{"compound": "Ca2LaTaO6", "space_group": "C2/m", "method": "SevenNet-0 (machine-learned potential)", "remark": "without LO-TO splitting", "ω_max(Γ) [cm^-1]": 734}
{"compound": "trigonal Hf3C2O", "space_group": "P-3m1, No. 164", "method": "SevenNet-0 (machine-learned potential)", "remark": "without LO-TO splitting", "ω_max(Γ) [cm^-1]": 572}
{"compound": "tetragonal BaMg2Cu2", "space_group": "I4/mmm, No. 139", "method": "DFT-HSE06", "remark": "without LO-TO splitting", "ω_max(Γ) [cm^-1]": 222}
{"compound": "rhombohedral HgGa4P4Se", "space_group": "R3m, No. 160", "method": "DFT-r2SCAN", "remark": "without LO-TO splitting", "ω_max(Γ) [cm^-1]": 378}
{"compound": "chalcopyrite ZnGeSb2", "space_group": "I-42d", "system": "+3% biaxial strain in the (001) plane, other dimensions held", "method": "DFT-PBEsol", "remark": "without LO-TO splitting", "ω_max(Γ) [cm^-1]": 206}
{"compound": "cubic MgCu4In", "space_group": "F-43m, No. 216", "method": "DFT-PBEsol", "remark": "without LO-TO splitting", "ω_max(Γ) [cm^-1]": 314}
{"compound": "monoclinic Pb4Hg2Se3Te3", "space_group": "Cm, No. 8", "method": "SevenNet-l3i5 (machine-learned potential)", "remark": "without LO-TO splitting", "ω_max(Γ) [cm^-1]": 151}
{"compound": "cubic ordered Hf0.5Zr0.5Mo2", "space_group": "F-43m, No. 216", "system": "on the lattice of HfZrCo4", "method": "DFT-HSE06", "remark": "without LO-TO splitting", "ω_max(Γ) [cm^-1]": 556}
{"compound": "monoclinic MnCoP4", "space_group": "P2/m, No. 10", "system": "on the lattice of MnRuP4", "method": "SevenNet-l3i5 (machine-learned potential)", "remark": "without LO-TO splitting", "ω_max(Γ) [cm^-1]": 372}
{"compound": "rhombohedral ordered Mg0.4Cd0.6S", "space_group": "R3m, No. 160", "method": "DFT-PBEsol", "remark": "without LO-TO splitting", "ω_max(Γ) [cm^-1]": 384}
{"compound": "rhombohedral Ga4B3P7", "space_group": "R3m, No. 160", "method": "DFT-r2SCAN", "remark": "without LO-TO splitting", "ω_max(Γ) [cm^-1]": 732}
{"compound": "rhombohedral ScCuSe2", "space_group": "R-3m, No. 166", "method": "DFT-PBEsol", "remark": "without LO-TO splitting", "ω_max(Γ) [cm^-1]": 330}
{"compound": "trigonal AlB2Sb3", "space_group": "P3m1, No. 156", "method": "DFT-r2SCAN", "remark": "without LO-TO splitting", "ω_max(Γ) [cm^-1]": 585}
{"compound": "rhombohedral BaBiO3", "space_group": "R-3, No. 148", "system": "-1.6% uniaxial strain along [0001]", "method": "DFT-PBEsol", "remark": "without LO-TO splitting", "ω_max(Γ) [cm^-1]": 484, "expt.": "unstrained BaBiO3 (monoclinic distorted perovskite, C2/m): highest zone-centre phonon = 570 cm⁻¹ (Raman scattering)"}
{"compound": "monoclinic MgPbZnSnTe4", "space_group": "P2/m, No. 10", "method": "DFT-r2SCAN", "remark": "without LO-TO splitting", "ω_max(Γ) [cm^-1]": 189}
{"compound": "tetragonal ordered Ga0.2Al0.8N", "space_group": "I-4, No. 82", "method": "DFT-r2SCAN", "remark": "without LO-TO splitting", "ω_max(Γ) [cm^-1]": 741}
{"compound": "hexagonal ordered Hf0.75Zr0.25", "space_group": "P-6m2, No. 187", "method": "DFT-HSE06", "remark": "without LO-TO splitting", "ω_max(Γ) [cm^-1]": 132}
{"compound": "trigonal LuZrSbO6", "space_group": "P312, No. 149", "method": "r2SCAN+D3(BJ)", "remark": "without LO-TO splitting", "ω_max(Γ) [cm^-1]": 677}
{"compound": "orthorhombic TaW2Mo", "space_group": "Immm, No. 71", "system": "at 16 GPa", "method": "EAM (force field)", "remark": "without LO-TO splitting", "ω_max(Γ) [cm^-1]": 262}
{"compound": "orthorhombic YScInN3", "space_group": "Imm2, No. 44", "method": "DFT-PBEsol", "remark": "without LO-TO splitting", "ω_max(Γ) [cm^-1]": 533}
{"compound": "rhombohedral GeSn2S6", "space_group": "R-3, No. 148", "method": "rVV10", "remark": "without LO-TO splitting", "ω_max(Γ) [cm^-1]": 329}
{"compound": "LaPbSbO6", "space_group": "P312", "system": "at 15 GPa", "method": "DFT-PBEsol", "remark": "without LO-TO splitting", "ω_max(Γ) [cm^-1]": 714}
{"compound": "cubic WMnNiAl", "space_group": "F-43m, No. 216", "system": "+1.5% shear strain between [001] and [110]", "method": "DFT-HSE06", "remark": "without LO-TO splitting", "ω_max(Γ) [cm^-1]": 342}
{"compound": "tetragonal Mg2Y3Li", "space_group": "P4/mmm, No. 123", "method": "MACE-MPA-0 (machine-learned potential)", "remark": "without LO-TO splitting", "ω_max(Γ) [cm^-1]": 271}